r2SCAN run on monoclinic TaSc4C4 (C2/m) finished: shear modulus G = 113 GPa, Young's modulus E = 273 GPa
r2SCAN run on trigonal Be5Cu15Mg13 (P3m1) finished: atomic volume = 14.1 Å3/atom
PET-MAD run on orthorhombic WV5O12 (Cmmm), (0 1 0) facet finished: machine learning force field (MLFF) energy of nondissociative H2O adsorption at MLFF-relaxed geometries = -1.05 eV
r2SCAN run on hexagonal PtTi5B8 (P-6m2) finished: atomic volume = 9.6 Å3/atom
r2SCAN run on monoclinic Pt8PTe7 (Cm) finished: ρ = 11.03 g cm⁻³, E_hull (compound itself excluded from the hull) = 45 meV per atom, cohesive energy per atom = 4.42 eV per atom, electronic DOS g(E_F) = 0.41 per eV per atom
r2SCAN run on monoclinic Tc6W42Si11 (Pm) finished: incompressibility = 291 GPa
HSE06 run on monoclinic Zn9C8H12Cl18 (C2) finished: calculated energy band gap = 3.39 eV
r2SCAN+rVV10 run on monoclinic TaGaRb2Se3S2 (C2) finished: atomic volume = 29.5 Å3/atom
HSE06 run on cubic CaGeO3 perovskite finished: calculated direct band gap = 3.93 eV, calculated electronic band gap E_g with SOC included = 2.89 eV
r2SCAN run on trigonal Ti4Hg2Mg6O7 (P-3m1) finished: calculated energy band gap = 0.00 eV
r2SCAN run on orthorhombic CaTiO3 (Pnma) finished: incompressibility = 191 GPa; vs experiment: bulk modulus = 170.9 GPa (orthorhombic perovskite, single crystal, single-crystal XRD equation of state)
r2SCAN run on Mg2TaN3 (C2/m) finished: incompressibility = 200 GPa
r2SCAN run on MgZrN2 (R3m) finished: magnetic moment = 0.00 Bohr magnetons per atom
r2SCANh run on monoclinic Ga15CuAs15I (Cm) finished: calculated energy band gap = 0.99 eV
HSE06 run on rhombohedral Mg27Te16Se7S4 (R3m) finished: calculated direct band gap = 3.03 eV
r2SCAN run on trigonal Ta2SiC3 (P-3m1), dilute limit of Cu doping finished: solution energy of Cu = 0.82 eV, enthalpy of dissolution per Cu atom at saturation = 0.87 eV, Cu-induced volume change per dopant atom = 5.6 Å^3, enthalpy of solution at saturation relative to that from the pure element = 0.05 eV
r2SCAN run on orthorhombic Zn2Pt2NiSr5 (Cmcm), (0 2 1) facet, no spin finished: γ_surf = 0.54 J/m2
r2SCAN run on orthorhombic TiBaSe3 (Cmc2_1) finished: ρ = 5.31 g cm⁻³, cohesive energy per atom = 4.62 eV per atom, electronic DOS g(E_F) = 0.044 per eV per atom
revTPSS run on tetragonal GaInRh2 (P4/mmm) finished: ρ = 10.97 g cm⁻³, electronic DOS g(E_F) = 0.31 per eV per atom
r2SCAN+rVV10 run on triclinic TeSe (P1) finished: shear modulus G = 14 GPa, Young's modulus E = 35 GPa
r2SCANh run on monoclinic Zn4La6O13 (Cm) finished: E_f = -2.90 eV per atom
r2SCAN run on beta-Ag2Te (P2_1/c) finished: incompressibility = 57 GPa; vs experiment: bulk modulus = 66.48 GPa (monoclinic beta-Ag2Te, powder, 300 K, high-pressure XRD)
r2SCAN run on orthorhombic Rh3Sr2 (Cmce) (remark: the magnetic order is undecided) finished: max. atomic moment = 0.16 Bohr magnetons, saturation magnetic polarisation J_s = 0.03 T, unsigned degree of spin polarisation at E_F = 20 %, FM stabilisation energy against the most favourable competing order = 0.0 meV per magnetic atom
r2SCAN run on Ti12Co14Al33 (P4/mmm) finished: magnetic moment = 0.00 Bohr magnetons per atom